ordered Hf0.5Ti0.5O2 (space group I-4m2) (-0.8% biaxial strain in the (001) plane) was studied in PBEsol (remark: without LO-TO splitting), where its top optical phonon equals 699 cm-1.

As measured, InSb (F-43m) has a highest zone-centre phonon of 179.6 cm⁻¹ (zincblende, 300 K, polarized micro-Raman). zinc-blende InSb was studied in SCAN (remark: without LO-TO splitting), where its top optical phonon equals 155 cm-1.